Calculated properties

Crystal; Space group; Theory; Remark; ω_max(Γ) [cm⁻¹]; expt.
rhabdophane-type LaPO₄; -; r2SCAN meta-GGA; without LO-TO splitting; 1086; LaPO4 (P21/c): highest zone-centre phonon = 1092 cm⁻¹ (powder, 295 K, infrared absorption)
scheelite CaCrO₄; -; r2SCAN meta-GGA; without LO-TO splitting; 945; -
BaCaZnP₂; Cmc2₁, orthorhombic; r2SCAN+rVV10; without LO-TO splitting; 314; -
Ba₂TeF₂; I4/mmm, tetragonal; r2SCAN+rVV10; without LO-TO splitting; 251; -
Ba5Ru2O9(O2); C2/c; r2SCAN meta-GGA; without LO-TO splitting; 872; -
La₃MgAlSe₇; P6₃, hexagonal; r2SCAN+rVV10; without LO-TO splitting; 389; -
KTbP₄O₁₂; P2₁, monoclinic; r2SCAN meta-GGA; without LO-TO splitting; 1336; -
C14 Laves phase KAu₂; -; r2SCAN meta-GGA; without LO-TO splitting; 158; -
NH₄FeBr₃; P1, triclinic; r2SCAN+U+rVV10; without LO-TO splitting; 3443; -
Hf₃NbO; Pm3̄m, cubic; r2SCAN meta-GGA; "has imaginary modes; without LO-TO splitting"; 476; -
NaInGe₂O₆ pyroxene; -; r2SCAN meta-GGA; without LO-TO splitting; 888; -
Ba₂PdS₃; Immm, orthorhombic; r2SCAN+rVV10; "has imaginary modes; without LO-TO splitting"; 296; -